Task: estimate the r²SCAN result for CdSb₂ in Pna2₁ (remark: without LO-TO splitting).
Answer: highest-frequency Γ mode without LO–TO splitting 183 cm⁻¹

Task: estimate the r2SCAN+D3(BJ) result for BaHOCl in P63mc (remark: without LO-TO splitting).
Answer: highest-frequency Γ mode without LO–TO splitting 3773 cm⁻¹

Q: What does r²SCAN give for W₂MnRu in Fm3̄m (remark: without LO-TO splitting)?
A: The highest-frequency Γ mode without LO–TO splitting is 166 cm⁻¹.

Task: estimate the GGA-PBEsol result for D03 Fe₃Ga in Fm3̄m (at 4 GPa) (remark: without LO-TO splitting).
Answer: highest-frequency Γ mode without LO–TO splitting 295 cm⁻¹

Q: What does GFN1-xTB (tight binding) give for SnGe5C2 in R3m (remark: without LO-TO splitting)?
A: The highest-frequency Γ mode without LO–TO splitting is 942 cm⁻¹.

Q: What does r2SCAN+D3(BJ) give for WVS₃Se in P3m1 (remark: without LO-TO splitting)?
A: The highest-frequency Γ mode without LO–TO splitting is 441 cm⁻¹.

Task: estimate the r²SCAN result for CoNi₃In₄ in Im3̄m (remark: without LO-TO splitting).
Answer: highest-frequency Γ mode without LO–TO splitting 218 cm⁻¹

Task: estimate the r²SCAN result for ZrNiCuSi2 in I-4m2 (+2.4% uniaxial strain along [100], other dimensions held) (remark: without LO-TO splitting).
Answer: highest-frequency Γ mode without LO–TO splitting 490 cm⁻¹

Task: estimate the GGA-PBEsol result for Be₃Hg₂SSe₄ in R3m (remark: without LO-TO splitting).
Answer: highest-frequency Γ mode without LO–TO splitting 608 cm⁻¹

Q: What does HSE give for Sc3As2S in Immm (-2% biaxial strain in the (100) plane) (remark: without LO-TO splitting)?
A: The highest-frequency Γ mode without LO–TO splitting is 313 cm⁻¹.

Task: estimate the r²SCAN result for GeSn₄C in Cm (remark: without LO-TO splitting).
Answer: highest-frequency Γ mode without LO–TO splitting 595 cm⁻¹

Task: estimate the PET-OMat-S (machine-learned potential) result for BaCa₃Zn₂ in P4mm (on the lattice of BaSr3Zn2) (remark: without LO-TO splitting).
Answer: highest-frequency Γ mode without LO–TO splitting 132 cm⁻¹

Task: estimate the rigid-ion Morse (force field) result for Ba₃NiO₄ in R3̄c (+1.2% uniaxial strain along [11-20]) (remark: without LO-TO splitting).
Answer: highest-frequency Γ mode without LO–TO splitting 631 cm⁻¹

Task: estimate the LDA result for AlB2-type ScB₂ in P6/mmm (-1.5% uniaxial strain along [0001]) (remark: without LO-TO splitting).
Answer: highest-frequency Γ mode without LO–TO splitting 782 cm⁻¹

Q: What does r²SCAN give for MgCdZn₃Se₅ in Imm2 (remark: without LO-TO splitting)?
A: The highest-frequency Γ mode without LO–TO splitting is 330 cm⁻¹.

Task: estimate the r²SCAN result for SrIn₄AgPd₂ in Immm (remark: without LO-TO splitting).
Answer: highest-frequency Γ mode without LO–TO splitting 171 cm⁻¹

Task: estimate the HSE result for SnS2 in Fd-3m (-3.6% uniaxial strain along [001]) (remark: without LO-TO splitting).
Answer: highest-frequency Γ mode without LO–TO splitting 333 cm⁻¹
Measurements on unstrained SnS2 (P-3m1) find a highest zone-centre phonon of 339 cm⁻¹ (single crystal, room-temperature far-infrared reflectivity).

Q: What does PET-OMat-S (machine-learned potential) give for BaWS₄ in I4₁/a (remark: without LO-TO splitting)?
A: The highest-frequency Γ mode without LO–TO splitting is 468 cm⁻¹.

Task: estimate the MACE-MPA-0+D3(BJ) (machine-learned potential) result for CdI2-type SiS₂ (remark: without LO-TO splitting).
Answer: highest-frequency Γ mode without LO–TO splitting 490 cm⁻¹
When SiS2 (bulk chain structure of edge-sharing tetrahedra, Ibam) is measured, the highest zone-centre phonon is 630 cm⁻¹ (Raman).

Task: estimate the PET-MAD-S 1.6 (machine-learned potential) result for ZnAs2 in Pna21 (on the lattice of ZnP2) (remark: without LO-TO splitting).
Answer: highest-frequency Γ mode without LO–TO splitting 358 cm⁻¹

Task: estimate the vdW-DF-cx result for Ti₃Sn in Pm3̄m (+1% uniaxial strain along [111], other dimensions held) (remark: without LO-TO splitting).
Answer: highest-frequency Γ mode without LO–TO splitting 246 cm⁻¹

Q: What does PET-OMat-S (machine-learned potential) give for YCuSi in P4/nmm (remark: without LO-TO splitting)?
A: The highest-frequency Γ mode without LO–TO splitting is 293 cm⁻¹.

Q: What does GGA-PBEsol give for CdZn₅SSe₅ in Pm (remark: without LO-TO splitting)?
A: The highest-frequency Γ mode without LO–TO splitting is 299 cm⁻¹.

Q: What does GGA-PBEsol give for SbAsBi6 in R3m (remark: without LO-TO splitting)?
A: The highest-frequency Γ mode without LO–TO splitting is 147 cm⁻¹.

Q: What does PET-OMat-S (machine-learned potential) give for Pt₇Ni in Fm3̄m (remark: without LO-TO splitting)?
A: The highest-frequency Γ mode without LO–TO splitting is 196 cm⁻¹.

Q: What does r²SCAN give for BaSr₃O₄ in Pm3̄m (remark: without LO-TO splitting)?
A: The highest-frequency Γ mode without LO–TO splitting is 304 cm⁻¹.

Task: estimate the GGA-PBEsol result for LiAlSe₂ in P3̄m1 (remark: without LO-TO splitting).
Answer: highest-frequency Γ mode without LO–TO splitting 425 cm⁻¹

Task: estimate the rVV10 result for TiSn3Se8 in P2/m (+2.4% uniaxial strain along [100]) (remark: without LO-TO splitting).
Answer: highest-frequency Γ mode without LO–TO splitting 238 cm⁻¹

Q: What does r2SCAN+D3(BJ)-ATM give for NaBiSn₂O₆ in R3 (remark: without LO-TO splitting)?
A: The highest-frequency Γ mode without LO–TO splitting is 743 cm⁻¹.

Task: estimate the r²SCAN result for MgCd₄S₂Se₃ in Imm2 (+1.5% biaxial strain in the (001) plane) (remark: without LO-TO splitting).
Answer: highest-frequency Γ mode without LO–TO splitting 322 cm⁻¹

Task: estimate the r²SCAN result for NbCuNi₆ in Cmmm (remark: without LO-TO splitting).
Answer: highest-frequency Γ mode without LO–TO splitting 275 cm⁻¹

Q: What does GGA-PBEsol give for In₇Sn₂ in P3̄1m (-0.8% biaxial strain in the (11-20) plane) (remark: without LO-TO splitting)?
A: The highest-frequency Γ mode without LO–TO splitting is 109 cm⁻¹.